Computed values

PBEsol run on InAlPSb (Cc) finished: calculated band gap E_g = 0.94 eV
r2SCAN+rVV10 run on FePd₃ (R3̄m) finished: net magnetic moment μ = 1.02 μB/atom; vs experiment: FePd3 (Pm-3m): saturation moment per atom 1.147 μB (experimental moment per unit cell)
r2SCAN+rVV10 run on MgTaNi2 (P4/mmm), (110) surface, 4.3 Å film finished: electron work function = 4.25 eV
PBEsol run on BaSnZnSb2 (Cc), neutral Sn-on-Zn antisite, 30-atom cell finished: DOS near E_F (about ±0.4 eV) = 0.301 states/eV per atom
r2SCAN run on FeAl (Pm-3m), W substituting for Al, 1 in 16 (remark: doubtful: the cells may be in different spin or electronic states, so their differences needn't come from the stated change) finished: substitution energy = -1.00 eV
r2SCAN run on Rb2NaHgF6 (I4/m), Cs substituting for Rb, 1 in 6 finished: DOS near E_F (about ±0.4 eV) = 0.496 states/eV per atom
HSE06 run on CuGeAsSe (R3m) finished: DOS near E_F (about ±0.4 eV) = 0.059 states/eV per atom
r2SCAN run on Sr₂PbC₃O₉ (C2) (remark: doubtful: the cell and its end members may not have kept one structure) finished: mixing enthalpy with respect to R32 PbCO₃ and R32 SrCO₃ = -5.399 meV per atom